Task: estimate the MACE-MPA-0 (machine-learned potential) result for Sr₃In₂O₆ (I4/mmm) (ε_biax = -0.75% in the (001) plane).
Answer: energy relative to the unstrained cell 1.191 meV/atom and mean in-plane stress, positive in tension -1.574 GPa

Q: What does PET-MAD-S 1.6+D3(BJ) (machine-learned potential) give for ordered Cd₀.₂₅Hg₀.₇₅Se₀.₅Te₀.₅ (Cmm2)?
A: The lowest optical phonon at the zone centre (negative if imaginary) is 12.79 cm⁻¹.

Q: What does HSE06 give for AuAgS₄ (P2/c)?
A: The computed band gap is 1.24 eV.

Task: estimate the HSE06 result for IrNiGe₂Si₂ (R3̄m).
Answer: density of states within about 0.2 eV of the Fermi level 0.204 states/eV per atom

Task: estimate the PBEsol result for In₂Al₄As₃P₃ (P3m1) (ε_biax = +1.5% in the (0001) plane).
Answer: hole mass (harmonic mean over directions) 0.237 m_e, energy relative to the unstrained cell 4.844 meV/atom and mean in-plane stress, positive in tension 2.200 GPa

Task: estimate the PBEsol result for W₂MoSi₂ (P4/mbm).
Answer: shear modulus (Hill average) 97.15 GPa, Young's modulus (Hill average) 258.9 GPa, elastic constant C11 340.1 GPa, elastic constant C12 225.4 GPa, elastic constant C13 213.0 GPa and elastic constant C33 336.7 GPa

Q: What does r2SCAN give for FeCo8 (I4/mmm)?
A: The net magnetic moment is 1.91 μB per atom.

Task: estimate the SCAN+rVV10 result for CoCu (R3̄m) (P = 10 GPa) (remark: doubtful: it includes the strain energy of another functional's geometry).
Answer: enthalpy relative to the P-3m1 structure 70.11 meV/atom

Task: estimate the r2SCAN result for Nb₈Co (I4/mmm).
Answer: density 8.667 g/cm³, mean distance to the nearest neighbour 2.763 Å, lattice constant a 9.664 Å, lattice constant c 3.291 Å and mean distance from the Co site to its 8 nearest neighbours 2.746 Å

Task: estimate the PBEsol result for ordered ZnSiP₁.₅Sb₀.₅ (C2).
Answer: mean electron effective mass 0.26 electron masses

Q: What does r2SCAN give for InAl₃NSb₃ (R3m)?
A: The formation energy is -0.12 eV per atom.

Task: estimate the EV93 result for RbLiZnTe2 (I-4m2) (on the lattice of KLiZnTe2).
Answer: mean electron effective mass 0.23 electron masses

Task: estimate the r2SCAN result for AlB₂NSb₂ (P3m1).
Answer: density 5.352 g/cm³, mean distance to the nearest neighbour 1.987 Å, lattice constant a 3.532 Å, lattice constant c 8.793 Å and mean distance from the Al site to its 3 nearest neighbours 2.094 Å

In the lab, SrRuO3 (Pnma) shows a band gap of 0 eV (a metal, no gap).
Task: estimate the WC result for SRO (SrRuO₃) (P6₃mc).
Answer: computed band gap 0.00 eV

Task: estimate the PBEsol+U result for Cu2MnSiSSe3 (Cm).
Answer: largest spin moment on one atom 4.529 μB

Q: What does MS-PBEl give for Hf₂TaNiSi₄ (Pmm2) (remark: doubtful: it includes the strain energy of another functional's geometry)?
A: The formation energy is -0.29 eV per atom.

Task: estimate the BEEF-vdW result for RbCl₂ (I4/mmm) (ε_biax = -1.5% in the (110) plane).
Answer: computed smallest direct gap 2.974 eV

Q: What does HSE06 give for ordered LiTaSe₀.₅Te₁.₅ (P3m1) (P = 4 GPa)?
A: The computed band gap is 0.93 eV.

Q: What does HSE06+D3(BJ) give for TeSe₂ (P2₁) (remark: doubtful: it includes the strain energy of another functional's geometry)?
A: The formation energy is 0.04 eV per atom.

Task: estimate the PBEsol result for TlAgMnSnI₆ (R3).
Answer: volume 35.8 Å³ per atom

Task: estimate the PBEsol result for TaP (I41md).
Answer: shear modulus (Hill average) 121.8 GPa, Young's modulus (Hill average) 308.4 GPa, elastic constant C11 370.3 GPa, elastic constant C12 183.8 GPa, elastic constant C13 146.7 GPa and elastic constant C33 302.6 GPa

In experiments on YNbO4 (C2/c) at ambient pressure, the optical gap is 4.1 eV (absorbance spectrum).
Q: What does HSE06 give for tetragonal yttrium niobate (P = 4 GPa)?
A: The computed band gap is 5.57 eV.

Experimentally, C9H5F3MoO3 (P1) has a highest zone-centre phonon of 3126 cm⁻¹ (ATR infrared spectroscopy).
Task: estimate the r2SCAN+D3(BJ) result for C₉H₅F₃MoO₃ (P1) (remark: without LO-TO splitting).
Answer: highest zone-center phonon frequency 3270 cm⁻¹

Q: What does LDA give for PAt₃ (R3̄) (ε_biax = -0.75% in the (0001) plane)?
A: The computed band gap is 1.29 eV.

Task: estimate the MS2 result for InSn (P6̄m2) (remark: doubtful: it includes the strain energy of another functional's geometry).
Answer: formation energy 0.02 eV per atom

Experiment gives Cu2NiSn (Fm-3m) at ambient pressure a volume of 13.26 Å³/atom (diffraction).
Task: estimate the HSE06 result for Cu2NiSn (R3m) (at 10 GPa).
Answer: volume 12.9 Å³ per atom

Q: What does PBEsol give for Li₂BaCrO₄ (I4̄2m) (+−+− spin arrangement)?
A: The net magnetic moment is 0.00 μB per atom.

Q: What does r2SCAN+rVV10 give for MgTiFe₄ (F4̄3m) ([111] axis strained by +1%, remaining dimensions unchanged) (remark: doubtful)?
A: The density of states within about 0.2 eV of the Fermi level is 0.969 states/eV per atom, the spin polarisation near the Fermi level is -67.41 %, the largest spin moment on one atom is 2.520 μB, the orbital moment of the most magnetic element is 0.048 μB, the energy relative to the unstrained cell is 0.830 meV/atom and the uniaxial stress, positive in tension is 2.208 GPa.

Q: What does r2SCAN give for Ba₃As₂S₈ (P3̄m1) (ε_biax = -1.5% in the (0001) plane)?
A: The strain normal to the (0001) plane is 0.473 %.

Task: estimate the MS1 result for WPd8 (I4/mmm).
Answer: density of states within about 0.2 eV of the Fermi level 0.795 states/eV per atom

Q: What does PBEsol give for MgSiSe₃ (C2/c)?
A: The formation energy is -0.68 eV per atom.

As measured, Bi2Te3 (R-3m) has a smallest direct gap of 0.18 eV.
Q: What does HSE06+D3(BJ) give for Bi2Te3 (C2/m)?
A: The computed smallest direct gap is 1.035 eV.